Computed values

formula	symmetry	case	functional	remark	result	experimental value
CdI2-type magnesium iodide	-	+2.4% isotropic strain within the (0001) plane	HSE06@PBE	-	theoretical lowest direct band-gap energy E_dir 4.374 eV	-
HfTi3O8	#3	under uniaxial strain of +2% in the [001] direction, other dimensions fixed	MACE-MPA-0 (machine-learned potential)	-	strain energy per atom 4.458 meV/atom; uniaxial stress (+ tensile, − compressive) 6.422 GPa	-
Ta3WMo4N4	P4mm	+1.5% biaxial strain in the (001) plane	PBEsol	-	average volume per atom 12 Å³/atom	-
thorium dodecaboride	#225	under 5 GPa pressure	PBEsol	without LO-TO splitting	highest phonon wavenumber at q = 0 (without LO–TO splitting) 996 cm-1	-
diamond cubic tin	-	-	LAK	without LO-TO splitting	highest phonon wavenumber at q = 0 (without LO–TO splitting) 166 cm-1	Sn (alpha (diamond cubic), Fd-3m): highest zone-centre phonon = 196.7 cm⁻¹ (film, 300 K, Raman mapping)
gallium selenide	#12	-	HSE06@PBE	-	theoretical E_gap 1.4 eV	GaSe (P-6m2): band gap = 2.0 eV (300 K)
InAl3N4	#8	under uniaxial strain of +3% in the [010] direction, other dimensions fixed	r2SCAN	-	directional harmonic mean hole mass ⟨1/m_h*⟩⁻¹ 1.431 m₀; strain energy per atom 10.36 meV/atom; uniaxial stress (+ tensile, − compressive) 9.572 GPa	-
Ga3AlAs4	#115	-	GFN1-xTB (tight binding)	-	K_0 51 GPa	-